At the DFT-HSE06 level, ordered Cd0.75Hg0.25S (space group Amm2) (biaxial ε∥ = -0.75%, (010) plane) shows an absorption edge at α = 10 μm⁻¹ of 3.288 eV, a reflectivity R(λ = 589 nm) of 19.02 %, a real refractive index (589 nm) of 2.532, an Im(ñ) at 589 nm of 0.180, a real refractive index (193 nm) of 2.366 and an Im(ñ) at 193 nm of 1.119.
Experimentally, BiOF (zavaritskite, P4/nmm) has a refractive index of 2.213 (at 589 nm). At the r2SCANh level, BiOF (space group P3m1) shows an absorption edge at α = 10 μm⁻¹ of 3.541 eV, a reflectivity R(λ = 589 nm) of 14.70 %, a real refractive index (589 nm) of 2.243, an Im(ñ) at 589 nm of 0.000, a real refractive index (193 nm) of 2.853 and an Im(ñ) at 193 nm of 1.575.
According to DFT-HSE06, KNaLiCu3P2 (space group R3m) has an absorption edge at α = 10 μm⁻¹ of 1.825 eV, a real refractive index (589 nm) of 4.220, a real refractive index (193 nm) of 1.610 and an Im(ñ) at 193 nm of 1.566.
According to DFT-HSE06, AgSnTlS3 (space group Cmcm) (biaxial ε∥ = -1.6%, (001) plane) has an absorption edge at α = 10 μm⁻¹ of 2.183 eV, a reflectivity R(λ = 589 nm) of 35.24 %, a real refractive index (589 nm) of 3.886, a real refractive index (193 nm) of 1.623 and an Im(ñ) at 193 nm of 1.973.
According to DFT-PBEsol, NaF5 (space group I4_1/amd) (at p = 10 GPa) has an absorption edge at α = 10 μm⁻¹ of 1.057 eV, a reflectivity R(λ = 589 nm) of 69.92 %, a real refractive index (589 nm) of 1.012, an Im(ñ) at 589 nm of 3.067, a real refractive index (193 nm) of 0.666 and an Im(ñ) at 193 nm of 0.093.
According to DFT-HSE06, Zr4Au4AlGa3 (space group P-43m) (+3% uniaxial strain along [001]) has an absorption edge at α = 10 μm⁻¹ of 1.331 eV, a reflectivity R(λ = 589 nm) of 46.99 %, a real refractive index (589 nm) of 5.009, an Im(ñ) at 589 nm of 1.301 and an Im(ñ) at 193 nm of 2.128.
As measured, unstrained GeS (Pnma) has a refractive index of 3.5 (single crystal, 298 K, zero-frequency limit, electronic part only). At the rev-vdW-DF2 level, orthorhombic GeS (applied [010]–[001] shear of +3.6%) shows an absorption edge at α = 10 μm⁻¹ of 1.798 eV, a reflectivity R(λ = 589 nm) of 44.96 %, a real refractive index (589 nm) of 4.828, a real refractive index (193 nm) of 1.160 and an Im(ñ) at 193 nm of 2.547.
According to DFT-r2SCAN, Tl2LiAgBr2Cl2 (space group Pmm2) has an absorption edge at α = 10 μm⁻¹ of 3.581 eV, a reflectivity R(λ = 589 nm) of 14.37 %, a real refractive index (589 nm) of 2.221, an Im(ñ) at 589 nm of 0.000, a real refractive index (193 nm) of 1.885 and an Im(ñ) at 193 nm of 1.412.
At the HSE12 level, CsCuSe (space group P6_3/mmc) shows an absorption edge at α = 10 μm⁻¹ of 2.826 eV, a reflectivity R(λ = 589 nm) of 18.77 %, a real refractive index (589 nm) of 2.502, an Im(ñ) at 589 nm of 0.236, a real refractive index (193 nm) of 2.058 and an Im(ñ) at 193 nm of 1.171.
According to MN12-SX, AlSe (space group Pnnm) has an absorption edge at α = 10 μm⁻¹ of 3.381 eV, a reflectivity R(λ = 589 nm) of 21.56 %, a real refractive index (589 nm) of 2.734, an Im(ñ) at 589 nm of 0.000, a real refractive index (193 nm) of 2.535 and an Im(ñ) at 193 nm of 2.385.
At the DFT-PBEsol level, Y3GaO6 (space group Cmc2_1) shows an absorption edge at α = 10 μm⁻¹ of 4.758 eV, a reflectivity R(λ = 589 nm) of 13.08 %, a real refractive index (589 nm) of 2.133, an Im(ñ) at 589 nm of 0.000, a real refractive index (193 nm) of 2.611 and an Im(ñ) at 193 nm of 0.765.
At the vdW-DF2 level, MgTe (space group P63/mmc) (at 4 GPa) shows an absorption edge at α = 10 μm⁻¹ of 2.961 eV, a reflectivity R(λ = 589 nm) of 24.10 %, a real refractive index (589 nm) of 2.927, an Im(ñ) at 589 nm of 0.068, a real refractive index (193 nm) of 1.368 and an Im(ñ) at 193 nm of 2.348.
According to DFT-PBEsol, BiInO3 (space group Pna2_1) has an absorption edge at α = 10 μm⁻¹ of 3.031 eV, a reflectivity R(λ = 589 nm) of 21.95 %, a real refractive index (589 nm) of 2.763, an Im(ñ) at 589 nm of 0.000, a real refractive index (193 nm) of 1.918 and an Im(ñ) at 193 nm of 1.591.
At the mBEEF level, Al3BNP3 (space group Cm) (-1% biaxial strain in the (010) plane) shows an absorption edge at α = 10 μm⁻¹ of 3.015 eV, a reflectivity R(λ = 589 nm) of 26.88 %, a real refractive index (589 nm) of 3.150, an Im(ñ) at 589 nm of 0.100, a real refractive index (193 nm) of 2.206 and an Im(ñ) at 193 nm of 2.720.
At the rSCAN level, Ca2GeS3 (space group C2/c) shows an absorption edge at α = 10 μm⁻¹ of 2.719 eV, a reflectivity R(λ = 589 nm) of 24.55 %, a real refractive index (589 nm) of 2.964, an Im(ñ) at 589 nm of 0.000, a real refractive index (193 nm) of 1.478 and an Im(ñ) at 193 nm of 1.732.
At the DFT-HSE06 level, PbBi2HfO6 (space group R3) shows an absorption edge at α = 10 μm⁻¹ of 3.833 eV, a reflectivity R(λ = 589 nm) of 16.04 %, a real refractive index (589 nm) of 2.336, an Im(ñ) at 589 nm of 0.000, a real refractive index (193 nm) of 2.754 and an Im(ñ) at 193 nm of 1.411.
According to DSH, BiCl3 (space group Pmmn) has an absorption edge at α = 10 μm⁻¹ of 5.681 eV, a reflectivity R(λ = 589 nm) of 12.02 %, a real refractive index (589 nm) of 2.062, an Im(ñ) at 589 nm of 0.000, a real refractive index (193 nm) of 2.905 and an Im(ñ) at 193 nm of 1.016.
According to DFT-r2SCAN, FrKLuAgCl6 (space group F-43m) has an absorption edge at α = 10 μm⁻¹ of 5.019 eV, a reflectivity R(λ = 589 nm) of 8.319 %, a real refractive index (589 nm) of 1.811, an Im(ñ) at 589 nm of 0.000, a real refractive index (193 nm) of 2.349 and an Im(ñ) at 193 nm of 0.521.
According to Hartree-Fock, CaBiO3 (space group R-3) has an absorption edge at α = 10 μm⁻¹ of 8.674 eV, a reflectivity R(λ = 589 nm) of 8.228 %, a real refractive index (589 nm) of 1.804, an Im(ñ) at 589 nm of 0.000, a real refractive index (193 nm) of 1.995 and an Im(ñ) at 193 nm of 0.000.
According to DFT-HSE06, ZrSeTe (space group I2_12_12_1) (+1% [010] uniaxial strain) has an absorption edge at α = 10 μm⁻¹ of 2.342 eV, a reflectivity R(λ = 589 nm) of 25.99 %, a real refractive index (589 nm) of 3.077, an Im(ñ) at 589 nm of 0.089, a real refractive index (193 nm) of 1.442 and an Im(ñ) at 193 nm of 1.290.
Measurements on CdSnAs2 (I-42d) find a refractive index of 3.7 (experimental value quoted from a compilation). At the mTASK level, chalcopyrite CdSnAs2 (space group I-42d) shows an absorption edge at α = 10 μm⁻¹ of 1.841 eV, a reflectivity R(λ = 589 nm) of 35.67 %, a real refractive index (589 nm) of 3.763, an Im(ñ) at 589 nm of 0.843, a real refractive index (193 nm) of 1.741 and an Im(ñ) at 193 nm of 2.256.
According to rev-vdW-DF2, SNF (space group P-42_1c) (at p = 1 GPa) has an absorption edge at α = 10 μm⁻¹ of 4.044 eV, a reflectivity R(λ = 589 nm) of 12.87 %, a real refractive index (589 nm) of 2.119, an Im(ñ) at 589 nm of 0.000, a real refractive index (193 nm) of 1.915 and an Im(ñ) at 193 nm of 0.569.
At the DFT (LDA) level, Na2AlH5 (space group P4/mmm) (biaxial ε∥ = +1.2%, (110) plane) shows an absorption edge at α = 10 μm⁻¹ of 4.631 eV, a reflectivity R(λ = 589 nm) of 10.56 %, a real refractive index (589 nm) of 1.963, an Im(ñ) at 589 nm of 0.002, a real refractive index (193 nm) of 2.311 and an Im(ñ) at 193 nm of 1.744.
At the DFT-PBEsol level, HfTiSi4C6 (space group Cm) shows an absorption edge at α = 10 μm⁻¹ of 2.309 eV, a reflectivity R(λ = 589 nm) of 37.20 %, a real refractive index (589 nm) of 4.113, an Im(ñ) at 589 nm of 0.236, a real refractive index (193 nm) of 2.103 and an Im(ñ) at 193 nm of 1.834.